Task: estimate the r2SCAN meta-GGA result for V6NiSb [Pm-3].
Answer: modulus of rigidity 89.9 GPa, Young's modulus 233 GPa, Poisson's ratio σ 0.29, crystallographic density Dx 7.32 g/cm^3, B 189 GPa and A^U 0.15

Task: estimate the r2SCAN+rVV10 result for ZrS2 [P63mc].
Answer: modulus of rigidity 22.2 GPa, Young's modulus 55.5 GPa, Poisson's ratio σ 0.25, crystallographic density Dx 3.72 g/cm^3, B 28.0 GPa and A^U 8.0
Experimentally, ZrS2 (P-3m1) has a bulk modulus of 32.7 GPa (powder, synchrotron XRD without pressure medium). Experimentally, ZrS2 (hexagonal, P-3m1) has a density of 3.87 g/cm³.

Q: What does r2SCAN meta-GGA give for Cu2MnCr3Se8 [R-3m]?
A: The modulus of rigidity is 30.3 GPa, the Young's modulus is 80.6 GPa, the Poisson's ratio σ is 0.33, the crystallographic density Dx is 5.75 g/cm^3, the B is 78.2 GPa and the A^U is 0.01.

Task: estimate the r2SCAN meta-GGA result for Y4Zn3In [R-3m].
Answer: modulus of rigidity 37.5 GPa, Young's modulus 94.1 GPa, Poisson's ratio σ 0.26, crystallographic density Dx 5.84 g/cm^3, B 64.3 GPa and A^U 0.76

Task: estimate the r2SCAN meta-GGA result for Pr3ReO8 [P21/c].
Answer: modulus of rigidity 57.4 GPa, Young's modulus 152 GPa, Poisson's ratio σ 0.32, crystallographic density Dx 7.46 g/cm^3, B 137 GPa and A^U 0.52

Task: estimate the r2SCAN meta-GGA result for Sr2HfGeO6 [P4/mmm].
Answer: modulus of rigidity 117 GPa, Young's modulus 288 GPa, Poisson's ratio σ 0.23, crystallographic density Dx 6.90 g/cm^3, B 178 GPa and A^U 0.04

Task: estimate the r2SCAN meta-GGA result for Ti3Zn3N [Fd-3m].
Answer: modulus of rigidity 100 GPa, Young's modulus 246 GPa, Poisson's ratio σ 0.23, crystallographic density Dx 6.34 g/cm^3, B 151 GPa and A^U 0.01

Task: estimate the r2SCAN meta-GGA result for Mo2Pd8Cu [C2/m].
Answer: modulus of rigidity 75.0 GPa, Young's modulus 200 GPa, Poisson's ratio σ 0.33, crystallographic density Dx 11.4 g/cm^3, B 199 GPa and A^U 0.95

Q: What does r2SCAN+rVV10 give for GdCBr [C2/m]?
A: The modulus of rigidity is 17.0 GPa, the Young's modulus is 43.5 GPa, the Poisson's ratio σ is 0.28, the crystallographic density Dx is 6.23 g/cm^3, the B is 30.6 GPa and the A^U is 2.1.

Task: estimate the r2SCAN+rVV10 result for Ba3As4O [P21/c].
Answer: modulus of rigidity 16.7 GPa, Young's modulus 43.0 GPa, Poisson's ratio σ 0.29, crystallographic density Dx 5.34 g/cm^3, B 33.3 GPa and A^U 0.25

Q: What does r2SCAN+U give for Ba3Fe2NbO9 [P-3m1]?
A: The modulus of rigidity is 84.6 GPa, the Young's modulus is 215 GPa, the Poisson's ratio σ is 0.27, the crystallographic density Dx is 6.44 g/cm^3, the B is 158 GPa and the A^U is 0.61.

Task: estimate the r2SCAN meta-GGA result for Mg2Rh4GaSi [P4/mmm].
Answer: modulus of rigidity 97.8 GPa, Young's modulus 250 GPa, Poisson's ratio σ 0.28, crystallographic density Dx 8.58 g/cm^3, B 187 GPa and A^U 0.01

Q: What does r2SCAN meta-GGA give for ordered MgIn1.75Al0.25 [P-3m1]?
A: The modulus of rigidity is 12.5 GPa, the Young's modulus is 34.5 GPa, the Poisson's ratio σ is 0.38, the crystallographic density Dx is 5.47 g/cm^3, the B is 45.3 GPa and the A^U is 0.91.

Q: What does r2SCAN meta-GGA give for Zr4AlSnN2 [P-6m2]?
A: The modulus of rigidity is 92.7 GPa, the Young's modulus is 231 GPa, the Poisson's ratio σ is 0.25, the crystallographic density Dx is 6.65 g/cm^3, the B is 151 GPa and the A^U is 0.10.

Q: What does r2SCAN meta-GGA give for KSrNb2O6F [Immm]?
A: The modulus of rigidity is 41.5 GPa, the Young's modulus is 106 GPa, the Poisson's ratio σ is 0.27, the crystallographic density Dx is 4.27 g/cm^3, the B is 66.9 GPa and the A^U is 2.7.

Task: estimate the r2SCAN meta-GGA result for ScPt9Al2 [P4/mmm].
Answer: modulus of rigidity 95.3 GPa, Young's modulus 252 GPa, Poisson's ratio σ 0.32, crystallographic density Dx 17 g/cm^3, B 238 GPa and A^U 0.29

Q: What does r2SCAN meta-GGA give for Pd6AlGe [P4/mmm]?
A: The modulus of rigidity is 51.5 GPa, the Young's modulus is 141 GPa, the Poisson's ratio σ is 0.37, the crystallographic density Dx is 10.5 g/cm^3, the B is 179 GPa and the A^U is 1.4.

Q: What does r2SCAN meta-GGA give for Ca5AgO6 [C2/m]?
A: The modulus of rigidity is 63.4 GPa, the Young's modulus is 161 GPa, the Poisson's ratio σ is 0.27, the crystallographic density Dx is 4.11 g/cm^3, the B is 113 GPa and the A^U is 0.09.

Task: estimate the r2SCAN+U result for Ag2FeSbO6 [P21/c].
Answer: modulus of rigidity 73.1 GPa, Young's modulus 191 GPa, Poisson's ratio σ 0.30, crystallographic density Dx 7.03 g/cm^3, B 161 GPa and A^U 0.08

Task: estimate the r2SCAN meta-GGA result for NaLiGe4O9 [Pca21].
Answer: modulus of rigidity 50.2 GPa, Young's modulus 129 GPa, Poisson's ratio σ 0.28, crystallographic density Dx 4.43 g/cm^3, B 97.3 GPa and A^U 0.09

Q: What does r2SCAN meta-GGA give for Ca2Ir3Ga [R-3m]?
A: The modulus of rigidity is 56.0 GPa, the Young's modulus is 149 GPa, the Poisson's ratio σ is 0.33, the crystallographic density Dx is 11.3 g/cm^3, the B is 149 GPa and the A^U is 0.29.

Task: estimate the r2SCAN+U result for Ca2TiMoO6 [P-1].
Answer: modulus of rigidity 96.3 GPa, Young's modulus 246 GPa, Poisson's ratio σ 0.28, crystallographic density Dx 4.58 g/cm^3, B 185 GPa and A^U 0.23

Q: What does r2SCAN meta-GGA give for ScZr2Cu [I4/mmm]?
A: The modulus of rigidity is 44.2 GPa, the Young's modulus is 114 GPa, the Poisson's ratio σ is 0.29, the crystallographic density Dx is 5.98 g/cm^3, the B is 92.0 GPa and the A^U is 0.64.

Q: What does r2SCAN meta-GGA give for Ta4NiB [P4/mcc]?
A: The modulus of rigidity is 140 GPa, the Young's modulus is 352 GPa, the Poisson's ratio σ is 0.26, the crystallographic density Dx is 15.2 g/cm^3, the B is 243 GPa and the A^U is 0.05.

Task: estimate the r2SCAN meta-GGA result for Cu3Au-type PaIr3.
Answer: modulus of rigidity 138 GPa, Young's modulus 356 GPa, Poisson's ratio σ 0.28, crystallographic density Dx 20 g/cm^3, B 275 GPa and A^U 0.03

Q: What does r2SCAN meta-GGA give for Hf2Al [I4/mcm]?
A: The modulus of rigidity is 60.9 GPa, the Young's modulus is 156 GPa, the Poisson's ratio σ is 0.28, the crystallographic density Dx is 10.5 g/cm^3, the B is 116 GPa and the A^U is 0.58.
In the lab, it shows a density of 10.283 g/cm³ (X-ray).

Q: What does r2SCAN+rVV10 give for Ba2SrSn2Sb4 [C2/m]?
A: The modulus of rigidity is 13.1 GPa, the Young's modulus is 34.3 GPa, the Poisson's ratio σ is 0.31, the crystallographic density Dx is 5.69 g/cm^3, the B is 27.4 GPa and the A^U is 1.3.

Q: What does r2SCAN meta-GGA give for Ca3CoN3 [P63/m]?
A: The modulus of rigidity is 51.7 GPa, the Young's modulus is 129 GPa, the Poisson's ratio σ is 0.25, the crystallographic density Dx is 3.33 g/cm^3, the B is 84.0 GPa and the A^U is 0.05.

Task: estimate the r2SCAN+rVV10 result for CmBr2F [R3m].
Answer: modulus of rigidity 15.6 GPa, Young's modulus 40.3 GPa, Poisson's ratio σ 0.29, crystallographic density Dx 7.01 g/cm^3, B 22.8 GPa and A^U 4.1

Task: estimate the r2SCAN meta-GGA result for Sc3RhGaAl2Si2 [Amm2].
Answer: modulus of rigidity 84.2 GPa, Young's modulus 204 GPa, Poisson's ratio σ 0.21, crystallographic density Dx 4.57 g/cm^3, B 118 GPa and A^U 0.18

Q: What does r2SCAN meta-GGA give for PtSi2 [C2/m]?
A: The modulus of rigidity is 56.9 GPa, the Young's modulus is 153 GPa, the Poisson's ratio σ is 0.34, the crystallographic density Dx is 8.87 g/cm^3, the B is 160 GPa and the A^U is 1.8.

Task: estimate the r2SCAN meta-GGA result for Ca5InAl2 [I4/mcm].
Answer: modulus of rigidity 18.6 GPa, Young's modulus 46.3 GPa, Poisson's ratio σ 0.25, crystallographic density Dx 2.42 g/cm^3, B 30.1 GPa and A^U 0.93